CdO (R3m) by DFT-PBEsol → average volume per atom 16.3 Å3/atom [experiment: CdO (Fm-3m): volume = 12.94 Å³/atom (diffraction)]